Calculated properties

ordered Mn2Ga0.5Al0.5 (Cmmm), (001) in-plane biaxial strain of -3.6%, no out-of-plane cell relaxation by DFT-LDA => density of states N(E) averaged over approximately E_F ± 0.2 eV 0.914 states/eV per atom
Ca2CdIBr5 (Cm) by HLE17 => computed band-gap energy 3.48 eV
N1 P5 Rb2 (Fmmm) by PET-OMat-S+D3(BJ) (machine-learned potential) => highest Γ-point phonon frequency of the simulation cell 1258 cm-1
Cd5Se3Te2 (Immm) by DFT (r2SCAN) (remark: without LO-TO splitting) => highest optical phonon frequency at Γ 155 cm-1
BiAlPAs (Cc) by TASK => harmonic mean of the directional hole effective masses 0.326 m_0
Al1 Mo1 Ni1 Ti1 (F-43m) by optB88-vdW => elastic stiffness coefficient c44 54.65 GPa, ν_H 0.354, polycrystalline longitudinal elastic wave velocity v_l 5.885 km/s, isotropic aggregate V_S 2.800 km/s, θ_D from the mean sound velocity 387.5 K
V4Cr (R-3m), at 12 GPa by BEEF-vdW => average volume per atom 12.3 Å³/atom
Ge2 Pd3 Pt3 Si1 (Amm2) by MACE-MPA-0 (machine-learned potential) => average volume per atom 15.2 Å³/atom
Au1 Co4 Ni1 (P4/mmm) by MACE-MPA-0 (machine-learned potential) => ΔE_f 0.13 eV per atom
Li1 Pb1 Pt1 Y1 (F-43m), with the lattice vectors of LiYPtSn by DFT (r2SCAN) => mean nearest-neighbour (NN) spacing 2.903 angstrom, average nearest-neighbor distance at the 8-coordinate Pb site 2.903 angstrom
Br4 Ga1 Hg1 (P-1), under an applied pressure of 3 GPa by r²SCAN+D3(BJ) => unit cell dimension a 6.416 angstrom, lattice parameter b 6.383 angstrom, length of lattice vector c 9.420 angstrom, calculated density 6.024 g/cc, mean nearest-neighbour (NN) spacing 2.359 angstrom, d_min(Hg–first shell) 2.554 angstrom
CaMnCr4Se8 (F-43m) by HISS => computed band-gap energy 1.64 eV
Mg5Se4Te (R3m) by DFT (r2SCAN) => calculated density 3.389 g/cc, mean nearest-neighbour (NN) spacing 2.592 angstrom, unit cell dimension a 4.275 angstrom, length of lattice vector c 52.47 angstrom, average nearest-neighbor distance at the 4-coordinate Mg site 2.622 angstrom
Cu1 Ga1 I4 (I-4) by CHGNet 0.3.0+D3(BJ) (machine-learned potential) (remark: doubtful: it relaxed to a cell whose proportions differ from the given one's by over 8%) => average volume per atom 33.7 Å³/atom; vs lab value: volume = 35.91 Å³/atom (diffraction)
Ag1 Al2 Cu1 Se4 (I-4) by LC-ωPBE => computed band-gap energy 7.10 eV
Al3 Co1 Ge2 Sc3 (P-62m), +1% (10-10) biaxial strain by DFT (r2SCAN) => length of lattice vector c 4.007 angstrom, calculated density 4.552 g/cc, mean nearest-neighbour (NN) spacing 2.589 angstrom, d_min(Al–first shell) 2.523 angstrom, distance from aluminum to the furthest atom in its first coordination sphere 2.672 angstrom, out-of-plane strain normal to (10-10) -0.528 %
Ba2 Bi2 O5 (Ima2) by DFT (PBEsol) (remark: without LO-TO splitting) => highest optical phonon frequency at Γ 562 cm-1
Pb1 Se2 Sr1 (R-3m) by RS-DDH => computed lowest direct band-gap energy E_dir 2.126 eV
V2 W1 (Fd-3m) by DFT (r2SCAN) => calculated density 11.22 g/cc, mean nearest-neighbour (NN) spacing 2.605 angstrom, unit cell dimension a 6.968 angstrom, average nearest-neighbor distance at the 16-coordinate W site 2.921 angstrom
Al2 Ba1 Ni2 (C2/m) by DFT (r2SCAN) => average nearest-neighbor distance at the 4-coordinate Al site 2.368 angstrom
Ge2 Rh1 Zn3 Zr3 (P-62m) by PET-MAD-S 1.6 (machine-learned potential) => VRH shear modulus G 61.95 GPa, E_VRH 160.3 GPa, elastic stiffness coefficient c11 190.4 GPa, elastic stiffness coefficient c12 69.86 GPa, elastic stiffness coefficient c13 115.3 GPa, elastic stiffness coefficient c33 203.4 GPa
La1 Rh2 Zn4 (I4/mmm), with the lattice vectors of LaRh2Cu4 by DFT (PBEsol) => bulk resistivity at room temperature 26.0 micro-ohm cm
Mo2BSn (P63/mmc) by hybrid DFT (HSE06) (remark: doubtful: it includes the strain energy of another functional's geometry) => ΔE_f -0.11 eV per atom
Ga3 Sc4 Si5 (Cm) by WC => density of states N(E) averaged over approximately E_F ± 0.4 eV 0.503 states/eV per atom